Calculated properties

We ran DFT (PBEsol) on a (001) film of RbBr (about 10 Å thick, with Cs for the outermost Rb) and found that its CBM depth below vacuum is 1.18 eV.

We ran DFT-LDA on C40 TaSi2(0001) (10.9 Å thick) and found that its density of states within about 0.2 eV of the Fermi energy is 0.694 states/eV per atom.

We ran r²SCAN+D3(BJ) on the Bi_Nb defect (next to 2 S and 4 Se) in monoclinic NbSSe (Pm) (8.33% Bi doping) and found that its lattice parameter along the a axis is 5.983 Å, its unit-cell parameter b is 3.435 Å, its c lattice constant is 6.583 Å, its mean dopant-site bond length (CN = 6) is 2.802 Å and its volumetric strain based on volume per atom is 2.853 %.

When rhombohedral ordered Mg0.5Cd0.5Se (R3m) is calculated with r2SCAN meta-GGA, the lattice parameter along the a axis is 4.274 Å, the c lattice constant is 20.89 Å, the density is 4.441 g cm⁻³, the mean nearest-neighbour (NN) spacing is 2.596 Å and the min. internuclear distance is 2.574 Å.

When trigonal ordered MgSe0.25Te0.75 (P3m1) is calculated with DFT (PBE), the E_f is -0.96 eV/atom.

We ran DFT (PBEsol) on monoclinic GaAl2(100) (C2/m) (14.0 Å thick) and found that its surface energy per unit area is 0.74 J/m².

In experiments on NbSe2 (P63/mmc), the work function is 5.9 eV. We ran PBE+D3(BJ) on a nanosheet of hexagonal NbSe2 (P63/mmc) (3-layer-thick film) and found that its WF is 5.56 eV.

When a (10-10) film of CrSb (about 10 Å thick, with Ge for the outermost Sb) is calculated with DFT (PBE), the magnetic moment per atom is 1.37 μB/atom.

In the lab, SnS2 (P-3m1) shows an ionisation energy of 6.44 eV (single crystal, 300 K, slight surface contamination, possible band bending, XPS). We ran PBE+D3 on a nanosheet of 4H-SnS2 (4-layer-thick film) and found that its IP is 6.70 eV.

When tetragonal MgHf2N3I(110) (P4/mmm) (9.0 Å thick) is calculated with DFT (PBE), the mean nearest-neighbour (NN) spacing is 2.272 Å, the film thickness measured between the outermost atomic centers is 9.431 Å and the min. internuclear distance is 2.058 Å.

When the Ag_Ti defect in hexagonal Zr3Ti2Si3 (P63/mcm) (1/8 substitution) is calculated with DFT (PBEsol), the density of states within about 0.4 eV of the Fermi energy is 0.612 states/eV per atom.

We ran DFT (PBEsol) on WRu3O8 (R-3) and found that its lattice parameter along the a axis is 6.835 Å and its c lattice constant is 8.525 Å.

When a neutral Si vacancy (next to 2 Ge and 2 Si) in Ge3Si5 (Amm2) (32-atom cell) is calculated with r2SCAN meta-GGA, the mean radial displacement of the defect's first coordination shell (positive outward) is -0.043 Å and the maximum atomic displacement in the host lattice is 0.270 Å.

When tetragonal YAgTe2(100) (P-421m) (3.5 Å thick) is calculated with DFT-LDA (remark: doubtful: it includes the strain energy of another functional's geometry), the surface energy per unit area is 0.83 J/m².

We ran DFT (PBE) on rhombohedral LuAlO3(11-20) (R3c) (5.2 Å thick) and found that its IP is 6.06 eV.

We ran DFT (PBEsol) on tetragonal AuInSn2(110) (P4/mmm) (7.3 Å thick) and found that its WF is 4.21 eV.

We ran DFT (PBE) on monoclinic Li2ScBiS4 (C2/m) (remark: without LO-TO splitting) and found that its highest Γ-point phonon frequency is 306 cm^-1.

When the Ag_Pt defect in tetragonal PtHg2 (P4/mmm) (1/8 substitution) is calculated with r2SCAN meta-GGA, the lattice parameter along the a axis is 4.804 Å, the c lattice constant is 2.958 Å, the mean dopant-site bond length (CN = 10) is 2.859 Å and the volumetric strain based on volume per atom is 0.790 %.

When Na12O4BrClI2 (I4/mmm) is calculated with MACE-MPA-0 (machine-learned potential), the cell volume per atom is 20.9 Å³ per atom.

We ran MACE-MPA-0 (machine-learned potential) on monoclinic Zr2PtNi (P21/m) and found that its cell volume per atom is 18.2 Å³ per atom.

When Na4HF3 (Pm-3m) is calculated with DFT (PBEsol), the cell volume per atom is 12.6 Å³ per atom.

We ran DFT (PBE) on the neutral V_Zr defect (8-fold site) in tetragonal Zr3GeO8 (I-42m) (supercell of 24 atoms) (remark: doubtful) and found that its calculated largest energy gap near the Fermi level is 3.840 eV.

We ran DFT (PBEsol) on MgCdSSe (Pmm2) and found that its lattice parameter along the a axis is 4.163 Å, its unit-cell parameter b is 4.170 Å and its c lattice constant is 5.825 Å.

When trigonal BeZn2S3(11-20) (P3m1) (3.7 Å thick) is calculated with LAK, the CBM depth below vacuum is 2.69 eV.